DFT results

| Formula | Space group | System | Theory | Remark | Result | measured |
|---|---|---|---|---|---|---|
| KS | P-6m2 | - | r2SCAN | without LO-TO splitting | ω_max(Γ) 449 cm^-1 | - |
| V3Zn6Al2Ga | C2/m | - | PBEsol | - | formation energy -0.2 eV per atom | - |
| In3AlSb2As2 | R3m | (0001) plane strained biaxially by +2.4%, remaining dimensions unchanged | MACE-MPA-0 (machine-learned potential) | without LO-TO splitting | ω_max(Γ) 294 cm^-1 | - |
| Sr2CuO3 (distrontium copper trioxide) | Immm | - | PET-MAD-S 1.6 (machine-learned potential) | - | lowest zone-center optical phonon frequency (negative if imaginary) 119.9 cm^-1 | - |
| TiAgCu4 | F-43m | - | PBEsol | - | volume 13 A^3/atom | - |
| SrBaAgBi | F-43m | - | r2SCAN | - | density 6.453 g/cm³; mean NN distance 3.564 Å; lattice parameter a 8.231 Å; mean bond length between the Ba site and its 8 nearest neighbours 3.564 Å | - |
| Ti2NbAu | Fm-3m | - | r2SCAN | - | density 9.679 g/cm³; mean NN distance 2.780 Å; lattice parameter a 6.420 Å; mean bond length between the Au site and its 8 nearest neighbours 2.780 Å | - |
| ScRhPt2 | P4/mmm | uniaxial [100] strain of +2%, laterally clamped | r2SCAN | - | lowest zone-center optical phonon frequency (negative if imaginary) 112.6 cm^-1 | - |
| CdAs2 (cadmium diarsenide) | I4122 | -1% equibiaxial strain in (001) | PBE0 | - | calculated band gap 1.5 eV | unstrained CdAs2 (I4122): band gap 0.99 eV (300 K, optical absorption) |
| WNi3 | I4/mmm | - | PBEsol | - | bulk modulus 277 GPa | - |
| ZrNb3C2N2 | Pmmm | - | PBEsol | - | Debye temperature (elastic) 725.1 K | - |
| YSc3O8 | Cm | +1.6% biaxial strain in the (010) plane | WC | - | calculated band gap 3.3 eV | - |
| InSeS | P21/c | - | PBEsol | - | lowest zone-center optical phonon frequency (negative if imaginary) 34.11 cm^-1; ε∞ (isotropic average) 8.665; n∞ (orientational average) 2.944 | - |
| Li2BiSbTe4 | P2/m | - | r2SCAN | - | mean bond length between the Te site and its 6 nearest neighbours 3.084 Å | - |
| InSnP | F-43m | - | HSE06 | doubtful; without LO-TO splitting | ω_max(Γ) 92 cm^-1 | - |
| LaAlGe (lanthanum aluminum germanide) | I41md | - | PBEsol | without LO-TO splitting | ω_max(Γ) 358 cm^-1 | highest zone-centre phonon 353 cm⁻¹ (body-centred tetragonal, single crystal, 300 K, polarised Raman) |
| ordered W0.5Mo0.5S2 | P-6m2 | +4.5% equibiaxial strain in (0001) | HSE06+D3(BJ) | - | calculated minimum direct energy gap 1.392 eV | unstrained W0.5Mo0.5S2 (alloy, P63/mmc): smallest direct gap 1.85 eV (photoluminescence) |
| SrPdF6 | R-3m | - | PET-MAD-S 1.6+D3(BJ) (machine-learned potential) | - | bulk modulus 68 GPa | - |
| Sc4Ga3N7 | R-3m | - | PBEsol | - | conduction-band effective mass 0.29 mₑ | - |
| scheelite calcium wolframate | - | +2.25% shear deformation between [110] and [001] | r2SCAN | without LO-TO splitting | ω_max(Γ) 925 cm^-1 | unstrained CaWO4 (scheelite, I41/a): highest zone-centre phonon 912 cm⁻¹ (single crystal, Raman, Ag mode) |
| Sb4Te4I3Cl | Cm | - | PET-OMat-S+D3(BJ) (machine-learned potential) | - | volume 35 A^3/atom | - |
| wurtzite magnesium selenide | P63mc | -1.5% equibiaxial strain in (10-10) | HSE06 | without LO-TO splitting | ω_max(Γ) 296 cm^-1 | - |
| LiBaScSb2 | I-4m2 | - | PBEsol | - | G_VRH 19.89 GPa; E_Hill 50.61 GPa; stiffness matrix element C11 72.70 GPa; stiffness matrix element C12 20.53 GPa; stiffness matrix element C13 28.33 GPa; stiffness matrix element C33 41.88 GPa | - |
| CdHg4Zn3Te8 | R3m | - | HSE06 | - | conduction-band effective mass 0.05 mₑ | - |